Calculated properties

B20 MnSi (space group P213), -1.5% biaxial strain in the (001) plane, other dimensions held | vdW-DF-cx | density of states within about 0.2 eV of the Fermi energy 0.699 states/eV per atom | spin polarisation of the electronic states near the Fermi level -37.19 % | maximum local spin moment 0.945 μB; vs expt.: unstrained MnSi (B20, P213): ordered moment 0.4 μB (for Mn, approximate, helical ordered state)
cubic strontium titanate (space group Pm-3m), +3% biaxial strain in the (001) plane, other dimensions held | HSE | calculated energy gap 3.09 eV; vs expt.: unstrained SrTiO3 (Pm-3m): band gap 3.2 eV (powder, photoelectrochemical photocurrent spectrum)
calcium zinc oxide CaZnO2 (space group P-4m2) | LDA | calculated energy gap 1.75 eV
body-centered cubic lead | r²SCAN | mass per unit volume 11.05 g/cm^3 | mean nearest-neighbour (NN) spacing 3.432 Å | a 3.963 Å | Pb-site bond length averaged over the 8 nearest neighbours 3.432 Å; vs expt.: Pb (Fm-3m): density 11.34 g/cm³ (at STP)
4H-silicon carbide | GGA-PBEsol (remark: without LO-TO splitting) | highest-frequency Γ mode without LO–TO splitting 909 cm^-1; vs expt.: SiC (3-layer polytype, F-43m): highest zone-centre phonon 795 cm⁻¹ (Raman)
PbSeSnTe (space group P4/mmm), +1.2% shear strain between [110] and [001] | LDA | E(ε) − E(0) 0.241 meV per atom | shear stress 0.222 GPa
tetragonal BaTiO3 (space group P4mm), +1.5% biaxial strain in the (001) plane | rigid-ion Morse (force field) (remark: doubtful) | E(ε) − E(0) 3.565 meV per atom | average in-plane stress (σ_xx + σ_yy)/2 (tensile > 0) 2.920 GPa
K2NiF4-type Ca2GeO4 (space group I4/mmm), at 15 GPa | r²SCAN | V/N 10.7 Å3/atom; vs expt.: Ca2GeO4 (Pnma) at ambient pressure: volume 14.46 Å³/atom (295 K, diffraction)
Ge2As2Te5 (space group P3m1), P3m1 order with 29% unlike pairs | vdW-DF (remark: doubtful: it includes the strain energy of another functional's geometry) | heat of formation 0.04 eV atom⁻¹
barium chromium bismuth oxide BaCr2Bi2O (space group P4/mmm) | GGA-PBE | density of states within about 0.2 eV of the Fermi energy 0.683 states/eV per atom | spin polarisation of the electronic states near the Fermi level 78.81 % | maximum local spin moment 3.011 μB
barium yttrium titanium oxide Ba2YTi3O8 (space group P4/mmm), +1.5% shear strain between [001] and [100] | PET-OMAD-S (machine-learned potential) | E(ε) − E(0) 0.848 meV per atom | shear stress 1.447 GPa
As2In4PSb (space group R3m), -1.5% biaxial strain in the (0001) plane | GGA-PBE | a 4.346 Å | unit-cell edge length c 43.73 Å | mass per unit volume 5.304 g/cm^3 | mean nearest-neighbour (NN) spacing 2.653 Å | shortest P–neighbor distance in the first coordination shell 2.573 Å | longest center-to-vertex distance in the P coordination polyhedron 2.632 Å
ordered Cs0.5Rb1.5Se3 (space group Cm), -4.5% biaxial strain in the (001) plane | HSE06@PBE | calculated energy gap 1.17 eV
CsSrBr3 (space group Pnma) | GGA-PBE (remark: doubtful) | hole effective mass (harmonic mean over directions) 4.667 m₀
erbium chromium germanide Er2Cr3Ge (space group Ama2) | GGA-PBE | a 8.761 Å | b 9.168 Å | unit-cell edge length c 5.238 Å
gadolinium ruthenium manganese oxide Gd2RuMnO6 (space group Fm-3m) | PBE+U | magnetic moment per atom 1.87 μB/atom
AsPSe3 (space group C2/m) | optB88-vdW (remark: without LO-TO splitting) | highest-frequency Γ mode without LO–TO splitting 321 cm^-1
B2AsSb (space group P-4m2), +2% biaxial strain in the (001) plane | GGA-PBE (remark: without LO-TO splitting) | highest-frequency Γ mode without LO–TO splitting 635 cm^-1
AlB3N4 (space group Pmm2) | PBE+D4 | calculated direct band gap 2.886 eV
tetragonal hafnium oxide | GGA-PBEsol | bulk modulus B 207 GPa; vs expt.: HfO2 (PbCl2 type, Pnma): bulk modulus 340 GPa
GeO8SiSn2 (space group I-4) | GGA-PBEsol (remark: doubtful) | hole effective mass (harmonic mean over directions) 6.570 m₀
LaBiSc2O6 (space group P-3m1) | GGA-PBE | heat of formation -2.89 eV atom⁻¹
magnesium vanadium nitride Mg3VN3 (space group Cmcm) | PET-OMAD-S (machine-learned potential) | V/N 11.8 Å3/atom
copper aluminum ditelluride (space group I-42d), +2.4% uniaxial strain along [110], other dimensions held | SevenNet-l3i5 (machine-learned potential) (remark: without LO-TO splitting) | highest-frequency Γ mode without LO–TO splitting 297 cm^-1
GeSi2N4 (space group Pm), -2.4% biaxial strain in the (100) plane, other dimensions held | PBE+D3(BJ) | electron effective mass 0.51 m₀
As3GaPSb3 (space group Pmm2) | LDA | density of states within about 0.2 eV of the Fermi energy 0.227 states/eV per atom | VRH shear modulus G 23.25 GPa | E_Hill 61.00 GPa
La2Pd2Cd (space group P4/mbm) | GGA-PBEsol | mass per unit volume 8.440 g/cm^3 | mean nearest-neighbour (NN) spacing 2.902 Å | a 7.749 Å | unit-cell edge length c 3.952 Å | Cd-site bond length averaged over the 14 nearest neighbours 3.422 Å
Chevrel-phase Mo6Se8Tl | GGA-PBE | density of states within about 0.4 eV of the Fermi energy 0.492 states/eV per atom
vanadium tungsten oxide VWO5 (space group Amm2) | CHGNet 0.3.0 (machine-learned potential) | V/N 13.3 Å3/atom
bcc antimony | GGA-PBEsol | density of states within about 0.2 eV of the Fermi energy 0.599 states/eV per atom | average electron speed at the Fermi level 14.60 10⁵ m/s
ordered Si0.5Ge0.5 (space group P3m1), at 3 GPa | AM05 (remark: without LO-TO splitting) | highest-frequency Γ mode without LO–TO splitting 493 cm^-1; vs expt.: Si0.5Ge0.5 (diamond-type random alloy, Fd-3m): highest zone-centre phonon 490 cm⁻¹ (film, 300 K, Raman scattering)
vanadium tungsten sulfide VW3S8 (space group Pmm2), at 8 GPa | GGA-PBE | density of states within about 0.4 eV of the Fermi energy 0.224 states/eV per atom